First-principles data

Crystal  Symmetry  experiment  Functional  Volume [Å³ per atom]
Ir2SrGe2  #139  -  DFT-LDA  18.1
scheelite-type SrMoO4  I41/a  volume = 14.71 Å³/atom (diffraction)  r²SCAN  14.6